wurtzite magnesium telluride (P63mc) by GGA-PBEsol → mass per unit volume 3.784 g cm⁻³, mean distance to the closest neighbouring atom 2.786 Å, lattice parameter a 4.559 Å, unit-cell parameter c 7.407 Å, average nearest-neighbor distance at the 4-coordinate Mg site 2.787 Å [observed: density 3.85 g/cm³ (wurtzite), a = 4.54, c = 7.39 Å (wurtzite, 298 K)]
Al4As3N (I-42m) by GGA-PBEsol → mass per unit volume 3.811 g cm⁻³, mean distance to the closest neighbouring atom 2.137 Å, lattice parameter a 5.365 Å, unit-cell parameter c 10.49 Å, average nearest-neighbor distance at the 4-coordinate N site 1.950 Å
Hf2Li (I4/mmm) by GGA-PBEsol → mass per unit volume 9.896 g cm⁻³, mean distance to the closest neighbouring atom 3.003 Å, lattice parameter a 3.138 Å, unit-cell parameter c 12.41 Å, average nearest-neighbor distance at the 12-coordinate Li site 3.088 Å
HgK2O2 (I4/mmm) by r²SCAN → mass per unit volume 4.838 g cm⁻³, mean distance to the closest neighbouring atom 2.250 Å, lattice parameter a 3.899 Å, unit-cell parameter c 14.04 Å, average nearest-neighbor distance at the 5-coordinate K site 2.757 Å [observed: a = 3.928, c = 13.88 Å (diffraction)]
GeNbSi3W (P4mm) by GGA-PBEsol → mass per unit volume 8.430 g cm⁻³, mean distance to the closest neighbouring atom 2.634 Å, lattice parameter a 3.247 Å, unit-cell parameter c 8.103 Å, average nearest-neighbor distance at the 10-coordinate Nb site 2.698 Å
ordered Na0.75Li0.25Cl (Pm-3m) by r²SCAN → mass per unit volume 2.183 g cm⁻³, mean distance to the closest neighbouring atom 2.746 Å, lattice parameter a 5.491 Å, average distance between Na and its 6 nearest neighbours 2.746 Å, average distance between Li and its 6 nearest neighbours 2.746 Å
hexagonal close-packed calcium metal, starting from the Cmcm structure by GGA-PBEsol → mass per unit volume 1.633 g cm⁻³, mean distance to the closest neighbouring atom 3.849 Å, lattice parameter a 3.849 Å, unit-cell parameter c 6.354 Å, shortest Ca nearest-neighbor distance 3.849 Å [observed: a = 3.98, c = 6.52 Å (hcp, above 450 C); Ca (α, Fm-3m): density 1.55 g/cm³ (300 K)]
In3N2P (P3m1) by GGA-PBEsol → mass per unit volume 6.062 g cm⁻³, mean distance to the closest neighbouring atom 2.219 Å, lattice parameter a 3.701 Å, unit-cell parameter c 9.319 Å, average distance from the In site to its first coordination shell 2.211 Å
NbRuTaW (F-43m) by GGA-PBEsol → mass per unit volume 14.65 g cm⁻³, mean distance to the closest neighbouring atom 2.740 Å, lattice parameter a 6.328 Å, average nearest-neighbor distance at the 8-coordinate Nb site 2.740 Å
InKTe2 (I4/mcm) by GGA-PBEsol → mass per unit volume 5.097 g cm⁻³, mean distance to the closest neighbouring atom 3.028 Å, lattice parameter a 8.561 Å, unit-cell parameter c 7.274 Å, average nearest-neighbor distance at the 10-coordinate K site 3.636 Å [observed: a = 8.52, c = 7.39 Å (diffraction)]
zinc-blende BeS (F-43m) by GGA-PBEsol → mass per unit volume 2.408 g cm⁻³, mean distance to the closest neighbouring atom 2.095 Å, lattice parameter a 4.839 Å, average nearest-neighbor distance at the 4-coordinate Be site 2.095 Å [observed: density 2.37 g/cm³ (cubic, theoretical density), a = 4.87 Å (ZnS type)]
ordered Ga0.25Al0.75Sb (P-4m2) by GGA-PBEsol → mass per unit volume 4.539 g cm⁻³, mean distance to the closest neighbouring atom 2.664 Å, lattice parameter a 4.358 Å, unit-cell parameter c 12.28 Å, average nearest-neighbor distance at the 4-coordinate Sb site 2.666 Å
fluorite-type LaH2 (Fm-3m), -0.5% biaxial strain in the (001) plane by GGA-PBEsol → mass per unit volume 5.367 g cm⁻³, mean distance to the closest neighbouring atom 2.419 Å, shortest La nearest-neighbour distance 2.419 Å, longest La bond length in the first coordination shell 2.419 Å, lattice strain perpendicular to the (001) planes 0.575 % [observed: unstrained LaH2 (Fm-3m): density 5120 kg/m³]
C3TiZr2 (P-3m1) by GGA-PBEsol → mass per unit volume 6.249 g cm⁻³, mean distance to the closest neighbouring atom 2.262 Å, lattice parameter a 3.225 Å, unit-cell parameter c 7.857 Å, average nearest-neighbor distance at the 6-coordinate Zr site 2.308 Å
AlZn (Fd-3m) by GGA-PBEsol → mass per unit volume 4.829 g cm⁻³, mean distance to the closest neighbouring atom 2.743 Å, lattice parameter a 6.334 Å, average nearest-neighbor distance at the 8-coordinate Zn site 2.743 Å
W2Al3 (I4/mmm) by GGA-PBEsol → mass per unit volume 9.794 g cm⁻³, mean distance to the closest neighbouring atom 2.645 Å, lattice parameter a 3.323 Å, unit-cell parameter c 13.78 Å, average nearest-neighbor distance at the 14-coordinate W site 2.889 Å